Computed values

InGaAl₂P₄ (space group P3m1), (112̄0) face, 3.9 Å thick
functional: HSE06@PBE
theoretical band gap Eg: 2.81 eV

PbSnSSe (space group R3m), (112̄0) face, 8.4 Å thick
functional: PBE0@PBE
theoretical band gap Eg: 2.03 eV

MoSeTe (space group Cm)
functional: hybrid DFT (HSE06)
theoretical band gap Eg: 0.98 eV

In₂PSb (space group P3m1), (112̄0) face, 6.6 Å thick
functional: DFT (PBE)
theoretical band gap Eg: 0.69 eV

Ga₃PAs₂ (space group Imm2), (010) face, 12.0 Å thick
functional: DFT (LDA)
theoretical band gap Eg: 0.92 eV

Hf₂SnS₅O, nanosheet
functional: DFT (PBEsol)
theoretical band gap Eg: 1.09 eV

cubic cadmium fluoride
functional: DFT (LDA)
theoretical band gap Eg: 2.96 eV
measured: band gap = 8.0 eV (approximate value)

HfZrO₄ (HZO) (space group Pc), (010) face, 10.5 Å thick
functional: DFT (PBEsol)
theoretical band gap Eg: 3.97 eV

ScTaO4 (space group Cmmm)
functional: DFT (r2SCAN)
theoretical band gap Eg: 3.11 eV

CaAl2Si2-type BaCd2As2 (space group P-3m1), (10-11) surface, 13.9 Å film
functional: HSE06@PBE
theoretical band gap Eg: 0.92 eV
measured: bulk BaCd2As2 (P-3m1): band gap = 0.73 eV (powder, photoluminescence)

Ga₂Al₂SbAs₃ (space group R3m), (112̄0) face, 6.2 Å thick
functional: DFT (PBE)
theoretical band gap Eg: 0.29 eV

ZnSnS3 (space group R3c)
functional: PBE0@PBE
theoretical band gap Eg: 1.66 eV